Simulation summary

At the PBE level, cotunnite-type calcium hydride (remark: doubtful: it includes the strain energy of another functional's geometry) shows a formation energy per atom of -0.55 eV atom⁻¹. As measured, it has a formation enthalpy of -181.5 kJ/mol (single crystal, 298 K).
At the GW (G0W0@PBE) level, alpha-germanium monosulfide (under biaxial strain of +3% in the (100) plane) shows a calculated minimum direct band gap of 1.921 eV. Experiment gives unstrained GeS (Pnma) a smallest direct gap of 1.6 eV (single crystal, room-temperature absorption).
At the LDA level, monoclinic BeCd4Te8Zn3 (No. 6) (under biaxial strain of +1% in the (100) plane) shows a harmonic average of the effective mass of holes over crystal directions of 0.226 m_0, an elastic strain energy of 1.556 meV/atom and a ⟨σ_∥⟩ (tension positive) of 0.844 GPa.
According to LDA, rhombohedral Li7O6Ta (No. 146) has a formation energy per atom of -2.52 eV atom⁻¹.
At the PBE level, SnO (C2/m) shows a crystal density of 5.728 g/cm^3, an average nearest-neighbor distance ⟨d_NN⟩ of 2.207 angstrom, a lattice constant a of 13.83 angstrom, a unit-cell parameter b of 3.927 angstrom, a unit cell dimension c of 7.392 angstrom and a lattice angle β of the conventional cell of 103.5 °. In the lab, SnO (tetragonal, P4/nmm) shows a density of 6.446 g/cm³ (273 K).
According to MACE-MPA-0 (machine-learned potential), PtNiGeSi (Pmc21) has a K_0 of 144 GPa.
According to PBEsol, Sc2BN3 (P4/mmm) has a minimum optical phonon frequency ω_min at the Γ point (imaginary modes negative) of -641.2 cm⁻¹.
At the PBE level, an atomically thin sheet of S2Se2SnZr (in-plane strain: +1%, biaxial) (remark: doubtful: the gap is so narrow that the bands may be crossed or inverted) shows a calculated minimum direct band gap of 0.786 eV.